When monoclinic Ni2PdPt [Cm, No. 8] ((100)-layered antiferromagnetic order) is calculated with LAK, the magnetic moment per atom is 0.03 μB per atom. In the lab, GeO2 (P42/mnm) shows a volume of 9.21 Å³/atom (diffraction). When GeO2 [Pccn] is calculated with PET-OMat-S+D3(BJ) (machine-learned potential), the cell volume per atom is 16.3 Å³/atom. We ran r²SCAN on orthorhombic HgZnSSe [Pmm2, No. 25] ((001) biaxial strain, ε = -1.5%) and found that its cell volume per atom is 24.0 Å³/atom. When trigonal GaScN2 [P3m1, No. 156] is calculated with GGA-PBEsol, the electron effective mass is 0.21 m0.